compound & space group & case & functional & remark & result & observed \\
\hline
tin lead silicide (SnPb₂Si₁₃) & P4̄2m, no. 111 & - & SG4 & - & ΔH_f 0.20 eV per atom & - \\
scandium platinum boride (Sc₂Pt₆B) & Fm3̄m, no. 225 & - & OFR2 & - & DOS near E_F (about ±0.2 eV) 0.687 states/eV per atom & - \\
zirconium titanium selenide (ZrTiSe₄) & P2/m, no. 10 & - & HSE06 hybrid DFT & doubtful: it includes the strain energy of another functional's geometry & ΔH_f -1.40 eV per atom & - \\
Fe-Co-Ni compound Fe₅Co₂Ni & R3m, no. 160 & under biaxial strain of +2.4% in the (0001) plane & DFT (PBEsol) & - & net magnetization 2.14 μ_B/atom & - \\
barium copper cadmium telluride (Ba₂Cu₂Cd₂Te₅) & P1̄, no. 2 & - & DFT (PBEsol) & - & volume 30.2 Å³/atom & - \\
C₅H₄N₂O₂ & P2₁/m, no. 11 & uniaxially strained by -3% along [010] & optB88-vdW & - & computed bandgap 2.81 eV & - \\
Mn₆Al₂BC & R3̄m, no. 166 & - & r2SCAN meta-GGA & - & DOS near E_F (about ±0.4 eV) 0.489 states/eV per atom; spin polarization near E_F -28.42 %; maximum local spin moment 3.282 μB & - \\
BeMnTe2 & I-42d & - & MACE-MPA-0 (machine-learned potential) & not the ground state; without LO-TO splitting & highest optical phonon frequency at Γ 450 cm⁻¹ & - \\
BeS & P42/mnm & - & HSE06 hybrid DFT & - & cell parameter a 5.890 Å; length of lattice vector c 3.446 Å; mass density 2.282 g cm⁻³; ⟨d_NN⟩ 2.081 Å & BeS (cubic, F-43m): density = 2.36 g/cm³ (298 K) \\
AgIn5 & I4/mcm & at 2 GPa & HSE06 hybrid DFT & - & computed bandgap 0.00 eV & - \\
hafnium niobium platinum sulfide (HfNbPtS₆) & P3m1, no. 156 & under biaxial strain of -3% in the (0001) plane & TASK & - & DOS near E_F (about ±0.2 eV) 0.220 states/eV per atom & - \\
Al5WCo4 & P4/mmm & - & r2SCAN meta-GGA & - & volume 12.0 Å³/atom & - \\
indium gallium phosphide (In₂Ga₃P₅) & Cm, no. 8 & uniaxially strained by +1.2% along [010] & SevenNet-0+D3(BJ) (machine-learned potential) & - & strain-induced change in total energy 0.747 meV per atom; uniaxial normal stress (compression negative) 0.904 GPa & - \\
hafnium zirconium vanadium nitride (Hf₃Zr₂VN₆) & P3m1, no. 156 & - & AM05 & - & DOS near E_F (about ±0.4 eV) 0.421 states/eV per atom & - \\
HfZr3Pb2As2 & P3m1 & on the lattice of HfZr3Sb2As2 & HSEsol & - & DOS near E_F (about ±0.2 eV) 0.673 states/eV per atom & - \\
lutetium titanium oxide (Lu₃TiO) & P4/mmm, no. 123 & constrained to the Gd₃TiO lattice & HSE06 hybrid DFT & - & computed bandgap 0.00 eV & - \\
Al2Si2S5O & Cm & - & DD-r2SCANH & - & computed bandgap 3.37 eV & - \\
Y-Cu compound YCu & Cmcm, no. 63 & constrained to the YAu lattice & HSE06 hybrid DFT & - & bulk modulus B_0 43 GPa & unstrained YCu (Pm-3m): bulk modulus = 70.1 GPa (single crystal, from measured single-crystal elastic constants) \\
BaAl2Si2O8 & P-3 & - & DFT (PBEsol) & - & volume 14.6 Å³/atom & BaAl2Si2O8 (P21/c): volume = 14.35 Å³/atom (diffraction) \\
Au2AgSb & P4/mmm & - & DFT-LDA & - & volume 18.6 Å³/atom & - \\
magnesium gallium selenide (MgGa₂Se₄) & P4̄2m, no. 111 & constrained to the MgIn₂Se₄ lattice & TPSSh & - & computed bandgap 1.56 eV & unstrained MgGa2Se4 (defect chalcopyrite-like, tetragonal, I-4): band gap = 2.96 eV (powder, 300 K, UV-Vis-NIR diffuse reflectance) \\
La₂GeBr₂ & P3̄m1, no. 164 & - & MVS & - & hole effective mass (harmonic mean over directions) 1.034 m_e & - \\
UFeSn & P-62m & - & DFT (PBEsol) & doubtful & volume 18.3 Å³/atom & - \\
rubidium magnesium iridium chloride (RbMgIrCl₆) & P312, no. 149 & - & DFT (PBEsol) & - & volume 27.7 Å³/atom & - \\